Computed values

Q: What does r2SCAN meta-GGA give for SrIr₂P₂ (P3₂21, #154)?
A: The crystallographic density D_x is 9.54 g cm⁻³, the E_compound − E_competing phases is -100 meV per atom and the cohesion energy is 5.60 eV/atom.

Task: estimate the strained cells' stresses (r2SCAN+rVV10) result for Li₂SrSiTe₄ (I-42m, #121).
Answer: longitudinal modulus used as AMSET input 51 GPa

Q: What does HSE06 hybrid DFT give for zircon-type LuVO₄ (I4₁/amd, #141)?
A: The cell volume per atom is 12.8 Å³ per atom.
Experimentally, it has a volume of 12.80 Å³/atom (298 K, diffraction).

Q: What does r2SCAN meta-GGA give for a (101)-oriented surface of Hf₂Ni (I4/mcm, #140) (spin-restricted)?
A: The surface formation energy is 2.03 J/m².

Task: estimate the r2SCAN+rVV10 result for Ra₄Bi₂O (I4mm, #107).
Answer: phononic thermal conductivity κ_ph parallel to the crystallographic a axis at 300 K from the BTE at the r2SCAN level 1.07 W m-1 K-1, BTE-calculated b-direction phonon thermal conductivity κ_ph at 300 K in r2SCAN 1.07 W m-1 K-1, lattice contribution to the c-axis thermal conductivity at 300 K from Boltzmann transport theory at the r2SCAN level 0.61 W m-1 K-1, Λ at κ_cum/κ_L = 0.5 (r2SCAN phonon BTE, 300 K) 15.1 nm, Tr(κ_L)/3 of the isotopically pure material at 300 K (BTE, r2SCAN functional) 0.92 W m-1 K-1 and relative weight of four-phonon processes in the scattering of heat-conducting phonons at 300 K (r2SCAN Boltzmann transport) 10.6 %

Task: estimate the Meep, on r2SCAN result for CuAu-type NiPt.
Answer: wire-grid polarisation extinction ratio for 365 nm light 25.8 dB and wire-grid transmittance T at λ = 365 nm 69 %

Task: estimate the r2SCAN+rVV10 result for BaBS₃ (Pnnm, #58).
Answer: cell volume per atom 28.3 Å³ per atom

Q: What does rev-vdW-DF2 give for Lu(OH)₂Cl (P2₁/m, #11)?
A: The cell volume per atom is 11.5 Å³ per atom.
In the lab, Lu(OH)2Cl (P21/m) shows a volume of 11.46 Å³/atom (140 K, diffraction).

Q: What does r2SCAN+U give for MnSb₂O₄ (P4₂/mbc, #135)?
A: The magnetic moment is 0.00 μB/atom.

Q: What does r2SCAN+U give for BaSm₂CoO₅ (Immm, #71) (remark: 4f moments left out)?
A: The highest magnetic moment on any atom is 2.46 Bohr magnetons, the μ_0M is 0.00 T and the ferromagnetic stabilization energy relative to the lowest competing magnetic order is -54 meV per magnetic atom.

Q: What does r2SCAN meta-GGA give for the (101) surface of AgInGeSe4 (I-4)?
A: The surface formation energy is 0.40 J/m².

Q: What does r2SCAN+rVV10 give for Cu2ZnSiTeSe3 (Cm)?
A: The G-modulus is 30 GPa and the Young modulus is 79 GPa.

Task: estimate the r2SCAN meta-GGA result for Ti₂CdN (P6₃/mmc, #194) (spin-orbit: if heavy).
Answer: ρ_el-ph (T = 300 K, lowest-resistivity direction) 19.82 μΩ-cm, electrical resistivity anisotropy ratio (max/min) 1.47, phonon-limited resistivity at 77 K from the Ziman formula (r2SCAN, including any spin-orbit correction) 2.22 μΩ-cm, d ln ρ_e-ph/dT at T = 300 K (r2SCAN, SOC-corrected where applicable) 0.417 % per K, τ_Drude (300 K, r2SCAN, SOC-corrected where applicable) 15.2 fs and ħω_p (r2SCAN, incl. any SOC correction) 3.81 eV

Task: estimate the HSE06 hybrid DFT result for SiTe (R3m, #160).
Answer: calculated smallest direct gap 0.34 eV

Q: What does G₀W₀@r2SCAN give for V₃N₂ (R-3c, #167)?
A: The inelastic lifetime τ of 2 eV electrons in the G0W0 approximation is 3.0 fs, the single-shot GW inelastic MFP of excited electrons at 2 eV is 0.6 nm, the single-shot GW inelastic MFP of excited electrons at 5 eV is 0.2 nm, the G0W0 quasiparticle lifetime of holes 2 eV below the Fermi level is 5.0 fs and the inelastic mean free path (IMFP) of 2 eV holes from G₀W₀ is 1.18 nm.

Task: estimate the isotropic Eliashberg theory in r2SCAN result for ErNiSn (Pnma).
Answer: T_c obtained from the isotropic Eliashberg equations with the r²SCAN functional 0.2 K

Q: What does r2SCAN meta-GGA give for body-centered tetragonal In?
A: The magnetic moment is 0.00 μB/atom.

Task: estimate the r2SCAN+rVV10 result for Cu₂SiTe₂Se (Cc, #9).
Answer: calculated smallest direct gap 0.29 eV

Task: estimate the r2SCAN meta-GGA result for SrDy₂O₄ (Fd-3m, #227).
Answer: cell volume per atom 16.7 Å³ per atom

Q: What does r2SCAN meta-GGA give for NaAlSi₂N₄ (I-4, #82)?
A: The heat of formation is -1.13 eV/atom.

Q: What does G₀W₀@r2SCAN, with spin-orbit coupling where it matters, at 300 K give for Ca3Ga3TaSi2O14 (P321)?
A: The G0W0 hole density-of-states effective mass is 5.56 m_0.

Task: estimate the r2SCAN+rVV10 result for the (150) surface of BaSrMgP2 (Cmc21).
Answer: surface formation energy 0.88 J/m²

Q: What does the Boltzmann equation for a metal (r2SCAN, scaled by Ziman's formula, with PBEsol's spin-orbit correction) give for SrPt3As (P4mm)?
A: The phonon-limited resistivity at 77 K from the Ziman formula (r2SCAN, including any spin-orbit correction) is 9.96 μΩ-cm.

Task: estimate the r2SCAN+rVV10 result for SnGe₂O₆ (C2/c, #15).
Answer: bulk modulus 69 GPa